Calculated properties

[GGA-PBEsol] Zn4SeTe2S in Cm, +0.8% uniaxial strain along [001]: orientationally averaged effective hole mass (harmonic average) = 0.246 m_e, total energy per atom referenced to zero strain = 0.298 meV per atom, uniaxial stress (+ tensile, − compressive) = 0.570 GPa
[r²SCAN] tetragonal Bi2LaO4Cl in P4/mmm, tetragonal, biaxially strained by -0.5% in the (001) plane: orientationally averaged effective hole mass (harmonic average) = 1.018 m_e, median ħω of optical transitions = 6.741 eV, total energy per atom referenced to zero strain = 0.737 meV per atom, mean in-plane stress σ∥ (positive = tensile) = -1.102 GPa
[BEEF-vdW] hexagonal ZnNaP in P-6m2, hexagonal: orientationally averaged effective hole mass (harmonic average) = 0.260 m_e, elastic stiffness coefficient c13 = 4.97 GPa, elastic stiffness coefficient c33 = 51.09 GPa, elastic stiffness coefficient c44 = 6.07 GPa, Hill-averaged Poisson ratio = 0.334
[r2SCAN+D3(BJ)] orthorhombic W3MoS8 in Imm2, orthorhombic, -1.5% uniaxial deformation along [100]: orientationally averaged effective hole mass (harmonic average) = 0.692 m_e, total energy per atom referenced to zero strain = 3.200 meV per atom, uniaxial stress (+ tensile, − compressive) = -3.770 GPa
[N12] coesite (silicon dioxide), biaxially strained by -0.8% in the (010) plane: orientationally averaged effective hole mass (harmonic average) = 3.971 m_e
[r2SCAN+rVV10] rhombohedral Al5PSb4 in R3m, rhombohedral, biaxially strained by +1.5% in the (0001) plane: orientationally averaged effective hole mass (harmonic average) = 0.222 m_e
[GGA-PBEsol] orthorhombic TeSeO4 in Ima2, orthorhombic, biaxially strained by -4.5% in the (100) plane: orientationally averaged effective hole mass (harmonic average) = 1.150 m_e, total energy per atom referenced to zero strain = 15.83 meV per atom, mean in-plane stress σ∥ (positive = tensile) = -3.852 GPa
[rSCAN] orthorhombic AuC6F5 in Cmcm, orthorhombic (remark: doubtful): orientationally averaged effective hole mass (harmonic average) = 0.734 m_e
[GGA-PBEsol] rhombohedral MgLaPS in R-3m, rhombohedral: orientationally averaged effective hole mass (harmonic average) = 0.583 m_e, modulus of rigidity (Hill average) = 28.88 GPa, Young's modulus E in the Hill approximation = 75.41 GPa, elastic stiffness coefficient c11 = 100.9 GPa, elastic stiffness coefficient c12 = 56.30 GPa
[r2SCAN+SOC] tetragonal tantalum(IV) oxide (TaO2) in I41/a, tetragonal: orientationally averaged effective hole mass (harmonic average) = 2.546 m_e
[LDA] YHI2 in P63/mmc: orientationally averaged effective hole mass (harmonic average) = 1.588 m_e
[rev-vdW-DF2] BS in Fmm2: orientationally averaged effective hole mass (harmonic average) = 0.655 m_e, median ħω of optical transitions = 6.903 eV [expt.: BS (R-3m): hole mass 0.93 m_e (in the basal plane, 295 K, micro-ARPES)]
[GGA-PBEsol] triclinic GaAlIn2Se6 in P1, triclinic, +1.5% uniaxial deformation along [001]: orientationally averaged effective hole mass (harmonic average) = 0.310 m_e, total energy per atom referenced to zero strain = 0.914 meV per atom, uniaxial stress (+ tensile, − compressive) = 0.766 GPa
[optB88-vdW] RbAuCl4 in P21/c, on the lattice of KAuCl4 (remark: doubtful): orientationally averaged effective hole mass (harmonic average) = 2.699 m_e
[GGA-PBEsol] monoclinic Sn3Pb2O8 in C2/m, monoclinic (remark: doubtful): orientationally averaged effective hole mass (harmonic average) = 1.128 m_e
[TASK] C4H12Br6O4Ta2 in P-1, at 1.5 GPa (remark: doubtful): orientationally averaged effective hole mass (harmonic average) = 3.681 m_e
[r²SCAN] triclinic RbB3S5 in P1, triclinic (remark: doubtful): orientationally averaged effective hole mass (harmonic average) = 2.728 m_e
[TM] trigonal HgPb5S3Te3 in P3m1, trigonal: orientationally averaged effective hole mass (harmonic average) = 0.471 m_e, median ħω of optical transitions = 2.181 eV
[r²SCAN] orthorhombic Ga2In2YN5 in Immm, orthorhombic: orientationally averaged effective hole mass (harmonic average) = 0.513 m_e
[r2SCAN+D3(BJ)-ATM] monoclinic C6HF5O in Cc, monoclinic, -1% uniaxial deformation along [100] (remark: doubtful): orientationally averaged effective hole mass (harmonic average) = 7.095 m_e
[revTPSS] tetragonal TiLa2N2S2 in I4/mmm, tetragonal: orientationally averaged effective hole mass (harmonic average) = 0.266 m_e
[r²SCAN] rhombohedral Sn5S2Se2Te in R3m, rhombohedral (remark: doubtful: the gap is so narrow that the bands may be inverted): orientationally averaged effective hole mass (harmonic average) = 0.226 m_e
[HSE06+D3] monoclinic C6H4BBrO2 in C2/c, monoclinic (remark: doubtful): orientationally averaged effective hole mass (harmonic average) = 2.829 m_e
[r²SCAN] Sr2AlNbO6 in Fm-3m, +1.2% uniaxial strain along [111] (remark: doubtful): orientationally averaged effective hole mass (harmonic average) = 1.173 m_e
[GGA-PBEsol] orthorhombic Cd2Cu4SiGeS8 in Amm2, orthorhombic, with the lattice vectors of Cu4Zn2SiGeS8: orientationally averaged effective hole mass (harmonic average) = 0.398 m_e
[r²SCAN] Sb4SSeTe4, sheet, -1% uniaxial strain along a shortest lattice vector: orientationally averaged effective hole mass (harmonic average) = 0.290 m_e, total energy per atom referenced to zero strain = 0.573 meV per atom, uniaxial stress (tension positive) = -0.598 N/m
[GGA-PBEsol] tetragonal RbF5 in I41/amd, tetragonal: orientationally averaged effective hole mass (harmonic average) = 0.812 m_e
[GGA-PBEsol] triclinic Sn2LiCl5 in P1, triclinic, biaxially strained by +2% in the (001) plane (remark: doubtful): orientationally averaged effective hole mass (harmonic average) = 1.149 m_e
[r2SCAN+rVV10] Sc2SeTe2 in R3m: orientationally averaged effective hole mass (harmonic average) = 0.305 m_e
[GGA-PBEsol] monoclinic Y3Ga2N5 in C2/m, monoclinic: orientationally averaged effective hole mass (harmonic average) = 0.489 m_e
[LDA] Cs2K2HgSb2 in R-3m: orientationally averaged effective hole mass (harmonic average) = 1.001 m_e, modulus of rigidity (Hill average) = 4.96 GPa, Young's modulus E in the Hill approximation = 13.52 GPa, elastic stiffness coefficient c11 = 22.99 GPa, elastic stiffness coefficient c12 = 10.13 GPa
[GGA-PBEsol] rhombohedral antimony(III) sulfide (Sb2S3) in R-3c, rhombohedral, under 1 GPa pressure (remark: doubtful: it relaxed to a cell whose proportions differ from the given one's by over 8%): orientationally averaged effective hole mass (harmonic average) = 0.230 m_e, median ħω of optical transitions = 2.646 eV